{"formula": "ruthenium arsenide RuAs₄", "sg": "C222₁", "xc": "SevenNet-l3i5 (machine-learned potential)", "K_0 [GPa]": 116}
{"formula": "Yb2FeH6", "sg": "Fm-3m", "xc": "DFT-PBEsol", "static dielectric constant ε_0": 11}
{"formula": "intermetallic Li₂NiIn", "sg": "F-43m", "case": "in the unit cell of Li₂PtIn", "xc": "PET-OMat-S (machine-learned potential)", "polycrystalline shear modulus in the Voigt-Reuss-Hill approximation [GPa]": 20.86, "Young's modulus (Voigt–Reuss–Hill average) [GPa]": 52.66, "C11 [GPa]": 50.79, "C12 [GPa]": 29.96, "C44 [GPa]": 33.11, "Hill-averaged Poisson ratio": 0.262}
{"formula": "intermetallic BaYCu₂Pb₂", "sg": "P-3m1", "xc": "AM05", "average DOS within approximately ±0.2 eV of the Fermi level [states/eV per atom]": 0.470}
{"formula": "TaSn2S6", "sg": "R-3", "xc": "HSE12s", "calculated bandgap [eV]": 0.0}
{"formula": "intermetallic TaW₇", "sg": "Cmmm", "xc": "rev-vdW-DF2", "calculated bandgap [eV]": 0.0}
{"formula": "TiAl3-type TaPd₃", "case": "under uniaxial strain of +1.6% in the [100] direction", "xc": "EAM (force field)", "volume [Å3/atom]": 16, "experiment": "unstrained TaPd3 (I4/mmm): volume = 15.01 Å³/atom (diffraction)"}
{"formula": "Be₂Si₂NAs₃", "sg": "C2", "xc": "hybrid DFT (HSE06)", "calculated minimum vertical band gap [eV]": 1.536, "optical transition energy (median) [eV]": 5.594}
{"formula": "tantalum phosphide Ta₄P₅", "sg": "I4/m", "xc": "SOGGA", "average DOS within approximately ±0.2 eV of the Fermi level [states/eV per atom]": 0.480}
{"formula": "intermetallic Ag₂Cd₃Sn", "sg": "C2/m", "xc": "optB88-vdW", "volume [Å3/atom]": 21}
{"formula": "D03 Fe₃Al", "case": "biaxial ε_∥ = -1%, (111) plane", "xc": "hybrid DFT (HSE06)", "net magnetization [μ_B/atom]": 2.0, "experiment": "unstrained Fe3Al (Fm-3m): saturation moment per atom = 1.3 μB"}
{"formula": "intermetallic FePt₃", "sg": "P4/mmm", "xc": "PET-OMat-S (machine-learned potential)", "volume [Å3/atom]": 15, "experiment": "FePt3 (Pm-3m): volume = 14.42 Å³/atom (diffraction)"}
{"formula": "lead tin zinc selenide PbSnZnSe₃", "sg": "I4mm", "case": "external pressure of 4 GPa", "xc": "DFT-PBEsol", "volume [Å3/atom]": 23}
{"formula": "tantalum palladium telluride TaPdTe₄", "sg": "Cm", "case": "biaxial ε_∥ = -0.5%, (100) plane", "xc": "MGGAC", "average DOS within approximately ±0.2 eV of the Fermi level [states/eV per atom]": 0.552}
{"formula": "YScSb", "sg": "P4/nmm", "xc": "DFT (r2SCAN)", "a [Å]": 4.343, "lattice parameter c [Å]": 8.175, "mass density [g cm⁻³]": 5.506, "⟨d_NN⟩ [Å]": 3.094}
{"formula": "intermetallic ScAuSn", "sg": "P-62m", "xc": "hybrid DFT (HSE06)", "remark": "doubtful: it includes the strain energy of another functional's geometry", "formation energy from the elements [eV per atom]": -0.7}